PET-OMAD-S+D3(BJ) (machine-learned potential) gives half-Heusler TiIrSb (F-43m) (-1.2% uniaxial deformation along [110]) a volume of 18 Å^3/atom.
vdW-DF3-opt2 gives SiGe4C (P3m1) (at 1.5 GPa) a volume of 19 Å^3/atom.
optB88-vdW gives In2Ga2As3Sb (P3m1) (at 1.5 GPa) a volume of 28 Å^3/atom.
hybrid DFT (HSE06) predicts that Ti2Pd3 (C2/m) (remark: doubtful: it relaxed to a cell whose proportions differ from the given one's by over 8%) has a volume of 15 Å^3/atom. In the lab, Ti2Pd3 (Cmcm) shows a volume of 15.33 Å³/atom (diffraction).